Calculated properties

With r2SCAN, we obtain for Al4N3F3 in #5 (-1% biaxial strain in the (001) plane) a direction-averaged hole mass m_h (harmonic mean) of 1.945 m_e, a strain-induced change in total energy of 2.454 meV per atom and an avg. in-plane stress (+ = tension) of -3.769 GPa. Calculations on YGaAl2O6 in #155 with HSE06@PBE yield a theoretical min. direct gap of 4.197 eV. Calculations on Be15Cr6Pd8 in #121 with PBE yield a largest atomic spin magnetic moment of 2.830 Bohr magnetons. With PBEsol, we obtain for ordered Mg0.5Cd0.5Te in #160 (-1% biaxial strain in the (0001) plane) an out-of-plane strain ε_⊥ for the (0001) orientation of 0.879 %. With PBEsol, we obtain for InBNSb in #160 (-1.5% uniaxial strain along [11-20]) a density of states within about 0.2 eV of the Fermi energy of 0.124 states/eV per atom, a strain-induced change in total energy of 1.787 meV per atom and a stress along the uniaxial loading direction (positive for tension) of -2.304 GPa. Calculations on CuZnO2 in #160 with MACE-MPA-0 (machine-learned potential) yield a single-crystal elastic constant C44 of 17.52 GPa, a Poisson's ratio (Voigt–Reuss–Hill average) of 0.409, a longitudinal wave speed c_L in a polycrystal of 5.216 km/s, a transverse elastic wave velocity in the polycrystal of 2.044 km/s and a θ_D^el of 300.3 K. Calculations on cuprite (Cu2O) (-1.5% uniaxial strain along [001]) with rigid-ion Morse (force field) yield a strain-induced change in total energy of -0.111 meV per atom and a stress along the uniaxial loading direction (positive for tension) of 0.178 GPa. Calculations on BaFe2PAs in I4mm (+3% biaxial strain in the (110) plane) with PET-MAD-S 1.6 (machine-learned potential) yield a mean atomic volume of 20 A^3/atom. Calculations on MnFeGe2 in #4 (-0.8% uniaxial strain along [100]) with LDA yield a density of states within about 0.2 eV of the Fermi energy of 0.888 states/eV per atom, a spin polarization ratio near the Fermi energy of -44.95 % and a largest atomic spin magnetic moment of 1.831 Bohr magnetons. Calculations on TiMoN2 in #164 (+3% uniaxial strain along [1-100]) with PBE yield a cell length a of 2.924 Å, a c-axis lattice parameter of 5.543 Å, a density of 7.088 g/cm^3, an average nearest-neighbour interatomic distance of 2.152 Å, a min. N–1NN distance of 2.136 Å and a first-shell N bond distance (max.) of 2.206 Å. With r2SCAN, we obtain for Ba3Si6N2O12 in #147 (+2% uniaxial strain along [1-100], other dimensions held) (remark: doubtful) a direction-averaged hole mass m_h (harmonic mean) of 1.952 m_e. With SevenNet-l3i5 (machine-learned potential), we obtain for TaV3O8 in Cmmm a lowest zone-center optical phonon frequency (negative if imaginary) of 53.32 cm^-1. Calculations on Cr3Si-type Ti3Pt with r2SCAN yield a density of 8.864 g/cm^3, an average nearest-neighbour interatomic distance of 2.587 Å, a cell length a of 5.025 Å and an average nearest-neighbor distance at the 12-coordinate Pt site of 2.809 Å. When it is measured, a = 5.034 Å (A15). With GW (G0W0 from PBE), we obtain for Na2HCl in #166 a theoretical min. direct gap of 6.636 eV. With PET-OMAD-S+D3(BJ) (machine-learned potential), we obtain for YGaN2 in Pmc21 a G_Hill of 31.45 GPa, an E_Hill of 87.70 GPa, a Poisson's ratio (Voigt–Reuss–Hill average) of 0.394, a longitudinal wave speed c_L in a polycrystal of 5.693 km/s, a transverse elastic wave velocity in the polycrystal of 2.378 km/s and a θ_D^el of 332.8 K. Calculations on MgSO4 in Cmcm (-1.5% biaxial strain in the (001) plane) with r2SCAN (remark: doubtful) yield a direction-averaged hole mass m_h (harmonic mean) of 2.013 m_e. With r2SCAN, we obtain for NaFeO2 in #12 (+2% uniaxial strain along [001]) a magnetic moment of 0.0 μ_B/atom. In the lab, unstrained NaFeO2 (R-3m) shows a saturation moment per atom of 1.25 μB (in a saturating field, pulsed-field magnetization to 25 T). With PBEsol, we obtain for Na2Cd3Te4 in #215 (at 1.5 GPa) a mean atomic volume of 32 A^3/atom. With PBE, we obtain for MnO2 in #102 a cell length a of 4.438 Å, a c-axis lattice parameter of 2.870 Å, a density of 5.107 g/cm^3, an average nearest-neighbour interatomic distance of 1.870 Å, a min. Mn–1NN distance of 1.870 Å and a first-shell Mn bond distance (max.) of 1.917 Å. Measurements on MnO2 (rutile, P42/mnm) find a density of 5.026 g/cm³. Calculations on MnTe in #119 with CHGNet 0.3.0 (machine-learned potential) (remark: doubtful) yield a G_Hill of 6.83 GPa, an E_Hill of 19.12 GPa, a Poisson's ratio (Voigt–Reuss–Hill average) of 0.400, a longitudinal wave speed c_L in a polycrystal of 2.965 km/s, a transverse elastic wave velocity in the polycrystal of 1.213 km/s and a θ_D^el of 127.9 K. Experiment gives MnTe (F-43m) a Young's modulus of 34 GPa (film, nanoindentation on the). Experiment gives MnTe (P63/mmc) a Debye temperature of 166 K (calorimetric, from heat capacity at 80 to 100 K). Experiment gives MnTe (hexagonal, P63/mmc) a longitudinal speed of sound of 3.32 km/s (306 K, in 40 kOe magnetic field) and a transverse speed of sound of 1.83 km/s (81 K, in 40 kOe magnetic field). With LDA, we obtain for TaGeC2 in #156 (P3m1 order with 25% unlike pairs) a theoretical band gap of 0.0 eV. Calculations on WPtPd2Si4 in #6 with BLYP yield a mean atomic volume of 16 A^3/atom. Calculations on Ba3ZrTi2O9 in #123 (-3.6% biaxial strain in the (001) plane, other dimensions held) with PBEsol0 yield a theoretical min. direct gap of 4.187 eV. With PBEsol, we obtain for CsMn2P2 in I4/mmm a magnetic moment of 0.7 μ_B/atom. Calculations on a 2D sheet of As2Te3 with PBEsol yield an ionisation energy of 4.5 eV. With PBE+D3, we obtain for Hg4SeTe2S in #6 (Pm order with 62% unlike pairs) a theoretical band gap of 0.0 eV. With r2SCAN, we obtain for rock salt AgBr in #225 a cell length a of 5.784 Å, a density of 6.445 g/cm^3 and an average nearest-neighbour interatomic distance of 2.892 Å. In experiments on AgBr (Fm-3m), a = 5.77 Å (sodium chloride structure, 298 K) and the density is 6.47 g/cm³ (single crystal, 293 K). Calculations on Ag5CuGaSn in #25 (+1.5% uniaxial strain along [100], other dimensions held) with PBE yield an average nearest-neighbour interatomic distance of 2.858 Å, a min. Ga–1NN distance of 2.836 Å and a first-shell Ga bond distance (max.) of 2.982 Å. Calculations on ordered GaSe0.875S0.125 in #156 (at 1 GPa) with PBE+D3(BJ) yield a mean atomic volume of 23 A^3/atom. Calculations on SnGe2O6 in #5 (+2% biaxial strain in the (010) plane, other dimensions held) with PBE0@PBE yield a theoretical min. direct gap of 5.181 eV. Calculations on NaAgTa2O6 in #146 with PBEsol yield a direction-averaged hole mass m_h (harmonic mean) of 1.995 m_e. Calculations on In2AgCuCl8 in #81 with PBE yield a m_e* of 0.56 m_e.